{"formula": "AlY3", "sg": "P6_3/mmc", "xc": "GGA-PBE", "volume [A^3/atom]": 27}
{"formula": "cubic K2LiAlF6", "sg": "Fm-3m", "xc": "r²SCAN", "volume [A^3/atom]": 12, "lab value": "volume 12.06 Å³/atom (diffraction)"}